{"formula": "Sm-type Li", "xc": "PBE+D3", "volume per atom [Å^3/atom]": 18.8, "experimental value": "volume = 21.06 Å³/atom (20 K, diffraction)"}